Benchmark for KGd2CuMo4O16 (C2/c)

Volume
- calculated, r²SCAN: 13.49 Å³/atom
- experiment: 13.63 Å³/atom (diffraction)